DFT results

* NbW5 [Cmmm], at 3 GPa: GGA-PBE V/N 16.2 Å³/atom
* CsSnIBr2 perovskite [P4/mmm], uniaxial strain ε = +1% along [110]: GGA-PBE V/N 44.2 Å³/atom
* Cs2PbCdCl6 [P4/mmm], ε_biax = +0.5% in the (001) plane: PET-MAD-S 1.6+D3(BJ) (machine-learned potential) V/N 32.6 Å³/atom
* layered perovskite Sr2Nb2O7 [Cmc21], ε_biax = -1.5% in the (100) plane: GGA-PBEsol V/N 13.4 Å³/atom [experiment: unstrained Sr2Nb2O7 (Cmc21): volume 13.58 Å³/atom (diffraction)]
* KCdCl3 [Pm-3m]: PET-OMAD-S (machine-learned potential) V/N 27.4 Å³/atom
* AlB3N4 [R3m], at 3 GPa: PET-OMat-S (machine-learned potential) V/N 7.0 Å³/atom
* PbZn6S7 [R3m]: LDA V/N 20.1 Å³/atom
* anatase TiO2 [I41/amd]: GFN1-xTB (tight binding) V/N 10.2 Å³/atom [experiment: volume 11.35 Å³/atom (298 K, diffraction)]
* Al3PAsSb [Cm], ε_biax = +1.5% in the (001) plane: SevenNet-l3i5 (machine-learned potential) V/N 25.2 Å³/atom
* Ba2SnTiO6 [P4/mmm]: GGA-PBEsol V/N 13.4 Å³/atom
* NbAs2 [C2/m]: r²SCAN V/N 18.2 Å³/atom [experiment: volume 18.01 Å³/atom (295 K, diffraction)]
* wurtzite-derived ZnSiN2, ε_biax = +0.5% in the (001) plane: r²SCAN V/N 10.4 Å³/atom